Task: estimate the r²SCAN+rVV10 result for B3N2P (P3m1, no. 156).
Answer: N(E) within ~0.4 eV of EF 0.023 states/eV per atom

Task: estimate the PBE result for LiSbSe2 (I4_1/amd, no. 141) (remark: doubtful: it includes the strain energy of another functional's geometry).
Answer: formation energy per atom -0.63 eV atom⁻¹

Q: What does PBE give for the point defect Fe(Ni) (4-fold site) in NiGa2O4 (R3m, no. 160) (1 of 4 replaced) (remark: doubtful)?
A: The substitution energy E_sub is -0.96 eV.

Task: estimate the r2SCAN result for an atomically thin sheet of Pb3GeSe4 (remark: doubtful).
Answer: electron affinity (EA) 2.87 eV

Task: estimate the PBEsol result for the (010) surface of TiO2 (Pnma) (7.5 Å film).
Answer: electron affinity (EA) 4.41 eV
As measured, TiO2 (phase not stated) has an electron affinity of 3.9 eV.

Task: estimate the PBE result for CaNiZnP2(100) surface (I-4m2, no. 119) (slab thickness = 3.9 Å) (remark: doubtful: it includes the strain energy of another functional's geometry).
Answer: surface energy per unit area 0.66 J/m²

Q: What does RPBE give for Hg4ZnCdTe6 (C2, no. 5)?
A: The calculated band gap is 0.73 eV.

Task: estimate the PET-OMat-S (machine-learned potential) result for ordered TiSi0.5Ge0.5 (C2/m, no. 12).
Answer: incompressibility 121 GPa

Q: What does revTPSS give for the point defect Si(Ga) in 3C-GaP (25% Si substitution) (remark: doubtful)?
A: The cell spin magnetic moment is 0.086 μB and the largest atomic spin magnetic moment is 0.008 μB.

Task: estimate the PBE result for D03 Fe3Ga (Fm-3m).
Answer: N(E) within ~0.2 eV of EF 0.947 states/eV per atom, average Fermi velocity 2.712 10⁵ m/s, spin polarisation near the Fermi level -47.56 % and largest atomic spin magnetic moment 2.333 μB
As measured, it has an ordered moment of 2.5 μB (for Fe).

Task: estimate the LDA result for ordered In0.25Ga0.75Sb(11-20) surface (R3m, no. 160) (slab thickness = 4.5 Å).
Answer: electron affinity (EA) 3.93 eV

Task: estimate the PBEsol result for AgGaSeTe(11-20) surface (P3m1, no. 156) (slab thickness = 5.8 Å).
Answer: surface energy per unit area 0.00 J/m²

Q: What does PBE give for Si2GeO6 (C222, no. 21)?
A: The mean atomic volume is 14.9 Å³/atom.

Q: What does LDA give for TaMoN2(10-10) surface (P-3m1, no. 164) (slab thickness = 4.9 Å) (remark: doubtful)?
A: The N(E) within ~0.2 eV of EF is 0.382 states/eV per atom.

Q: What does PBE+D3(BJ) give for 1T-HfS2?
A: The a is 3.605 Å, the cell length c is 5.747 Å, the crystallographic density Dx is 6.229 g/cm³, the mean NN distance is 2.541 Å and the average interlayer spacing is 5.747 Å.
In the lab, it shows a = 3.63, c = 5.86 Å (hexagonal) and a density of 6.03 g/cm³ (hexagonal, theoretical density).

Q: What does PBEsol give for the neutral point defect Vac(Si) (site 4 of 5) in SnSi5Ge6 (Cm, no. 8) (36-site supercell)?
A: The calculated E_LUMO − E_HOMO is 0.000 eV.